DFT results

HSEsol gives a sheet of CuAsF5 [C2/c] (2 layers) (remark: not the ground state) a maximum atom-resolved spin moment of 0.822 μ_B.
r²SCAN-L gives neutral V_Au (5-fold site) in Sr2MgAu3Ga4 [P-4m2] (supercell size: 30 atoms) an electronic DOS in a window of about ±0.4 eV centered on the Fermi energy of 0.478 states/eV per atom.
hybrid DFT (HSE06) predicts that the (11-20) surface of Hf2CSi [P63/mmc] (4.9 Å slab) has a calculated Eg of 0.00 eV.
DFT (PBEsol) predicts that Au3Cu4 [Fmmm] has an atomic volume of 13.8 Å^3/atom.
HISS gives Ta2W3MoN6 [P3m1] an electronic DOS in a window of about ±0.4 eV centered on the Fermi energy of 0.463 states/eV per atom.
PBEsol+SOC gives manganese monoboride (MnB) [Cmcm] a net spin moment of 0.87 Bohr magnetons per atom. In experiments on MnB (Cmcm), the saturation moment per atom is 0.77 μB (10 K, vibrating-sample magnetometry).
rSCAN predicts that V2NbGa2 [P4/mbm] has a calculated Eg of 0.00 eV.
DFT (r2SCAN) gives neutral V_Y in YTi2Rh2 [I4/mmm] (supercell size: 25 atoms, reference: pure elements) a ΔEf of 3.68 eV.
DFT (r2SCAN) gives Hf substituting for Ca (8-fold site) in Ca4MgAg5 [P4/mmm] (1 in 16) a unit-cell edge length a of 3.584 angstrom, a c-axis length of 18.16 angstrom, a mean distance between the dopant and its 8 nearest neighbours of 2.902 angstrom and a ΔV_atom/V_atom of -1.334 %.
hybrid DFT (HSE06) gives a neutral W vacancy in SrCa2WN4 [Pmn21] (32-atom cell) a calculated widest DOS gap near the Fermi level EF of 2.192 eV and a calculated highest occupied to lowest unoccupied eigenvalue gap of 2.192 eV.
DFT (r2SCAN) gives Si_N in anti-ReO3 copper nitride (1 in every 8 substituted) a mean distance between the dopant and its 6 nearest neighbours of 2.322 angstrom and a ΔV_atom/V_atom of -0.155 %.
DFT (r2SCAN) gives Mg3Rh3Bi [R-3m] an electronic DOS in a window of about ±0.4 eV centered on the Fermi energy of 0.412 states/eV per atom.